| Formula | Space group | Case | Functional | Remark | Result | observed |
|---|---|---|---|---|---|---|
| ZrTaV4 | F-43m | neutral V-on-Ta antisite, 24-atom cell, from the pure elements | r2SCAN+rVV10 | doubtful: it includes the strain energy of another functional's geometry | E_f 0.8 eV | - |
| orthorhombic HfSn2GeO8(010) slab | Immm | 10.0 Å thick | LAK | - | EA 5.5 eV | - |
| monoclinic VTaO4 | P2/c | neutral O interstitial, cell size N_atoms = 24 | MS-PBEl | - | computed HOMO-LUMO energy gap ΔEHL 0.209 eV | - |
| LiWF6 | Fm-3m | Cl substituting for F, 1 in 24 | HISS | - | electronic density of states near the Fermi level (within about 0.4 eV) 0.343 states/eV per atom | - |
| trigonal Rb2LiCrI6(10-10) slab | P-3m1 | 6.8 Å thick | HISS | - | magnetic moment 0.3 μB/atom | - |
| monoclinic Cu4Al(010) slab | P21/m | 8.3 Å thick | PBEsol | - | electronic density of states near the Fermi level (within about 0.2 eV) 0.357 states/eV per atom | - |
| cubic Ni4AgIn | F-43m | Au dopant on a Ni site, on 1 of 16 sublattice sites | HSE06 | not the ground state; doubtful | electronic density of states near the Fermi level (within about 0.4 eV) 0.622 states/eV per atom | - |
| cubic TiPdNiSn(110) slab | F-43m | 11.0 Å thick | r²SCAN | - | work function φ 4.5 eV | - |
| B2 DyAl(110) slab | - | 5.0 Å thick | r²SCAN | - | electronic density of states near the Fermi level (within about 0.2 eV) 2.019 states/eV per atom; spin polarisation near the Fermi level -68.86 %; maximum atom-resolved spin moment 4.743 μ_B | - |
| tetragonal CaCuO2 | P4/mmm | - | rMS-RPBEl | - | electronic density of states near the Fermi level (within about 0.4 eV) 0.174 states/eV per atom | - |
| CdHgTe2 | - | (001) thin film, approximately 12 Å thick, indexed in the ordered unit cell, with S on the outermost Te sites | HSE12s | - | computed Eg^dir 1.215 eV | - |
| kaliochalcite (KH3Cu2S2O10) | - | neutral Cu interstitial, 36 atoms per supercell, pure elements as reference | r2SCAN+D3(BJ) | - | E_f 1.8 eV | - |
| trigonal Co3PtNi2 | P3m1 | - | PBEsol | - | lowest q = 0 optical phonon frequency ν_opt (minus sign if imaginary) 65.48 cm^-1 | - |
| tetragonal TiIrRhIn | I-4m2 | Mo dopant on a Ti site, on 1 of 8 sublattice sites | PBEsol | - | substitution energy 2.5 eV | - |
| tetragonal In2Al5Sb7 | I-4m2 | - | LDA | - | computed widest DOS gap near the Fermi level EF 0.677 eV; computed HOMO-LUMO energy gap ΔEHL 0.677 eV | - |
| tetragonal Sr2Pt2Pd2P3(100) slab | I-4m2 | 8.3 Å thick | LDA | - | computed energy band gap 0.0 eV | - |
| orthorhombic Al2NP | Pmn21 | neutral N vacancy defect, cell size N_atoms = 32 | PBE0-1/3 | - | computed widest DOS gap near the Fermi level EF 1.468 eV; computed HOMO-LUMO energy gap ΔEHL 1.468 eV; net spin magnetic moment per cell 1 μ_B; maximum atom-resolved spin moment 0.059 μ_B | - |
| trigonal Ta3W2Mo2P7 | P3m1 | neutral B at an interstitial site, cell size N_atoms = 42 | r2SCAN+SOC | - | electronic density of states near the Fermi level (within about 0.4 eV) 0.369 states/eV per atom | - |
| monoclinic Sc2V3O8(100) slab | C2/m | 9.9 Å thick | r²SCAN | - | maximum atom-resolved spin moment 1.342 μ_B | - |
| CsCl-type CaPd | - | - | WC | - | electronic density of states near the Fermi level (within about 0.4 eV) 0.385 states/eV per atom | - |
| tetragonal Sr2SnO4 | P42/ncm | Br dopant on an O site (site 3 of 3), on 1 of 16 sublattice sites | PBEsol | - | computed widest DOS gap near the Fermi level EF 1.984 eV; computed HOMO-LUMO energy gap ΔEHL 0.000 eV | undoped Sr2SnO4 (Cmce): optical gap = 4.6 eV (roughly, at an unstated temperature, by optical absorption) |
| Sr2CoOsO6 | I4/m | (100) surface, 5.5 Å film | r²SCAN | - | specific surface energy 1.2 J/m^2 | - |
| orthorhombic Au4Al(010) slab | Cmmm | 14.6 Å thick | HSE06 | - | work function φ 5.0 eV | - |
| rhombohedral Sr2Ca2MgIn3 | R3m | - | LDA | - | electronic density of states near the Fermi level (within about 0.4 eV) 0.574 states/eV per atom | - |
| Y4Au5In | P4/mmm | (110) surface, 7.5 Å film | HSE06 | - | work function φ 3.4 eV | - |
| monoclinic CsRbSb2S4 | C2 | - | HSE06 | - | computed widest DOS gap near the Fermi level EF 2.592 eV; computed HOMO-LUMO energy gap ΔEHL 2.592 eV | - |
| monoclinic Cu11Ga3 | Pm | neutral Cu vacancy defect (site 4 of 6), 28-atom supercell, Ga-rich conditions | SevenNet-l3i5 (machine-learned potential) | - | E_f 0.5 eV | - |
| orthorhombic TiMoAl4 | Imma | - | MACE-MPA-0 (machine-learned potential) | - | lowest q = 0 optical phonon frequency ν_opt (minus sign if imaginary) 90.36 cm^-1 | - |
| orthorhombic TaNb3C2(100) slab | Pmn21 | 4.6 Å thick | r2SCAN+rVV10 | - | computed energy band gap 0.0 eV | - |
| Nb2PtSi2 | C2/m | neutral Pt vacancy, 30-atom cell | r²SCAN | - | average nearest-neighbor outward relaxation at the defect site -0.184 Å; largest host-atom relaxation distance 0.229 Å | - |
| L-Mg2NF(110) slab | - | 7.4 Å thick | HSEsol | - | EA 3.1 eV | - |
| tetragonal AgSnBi | I4mm | - | HISS | - | computed energy band gap 0.0 eV | - |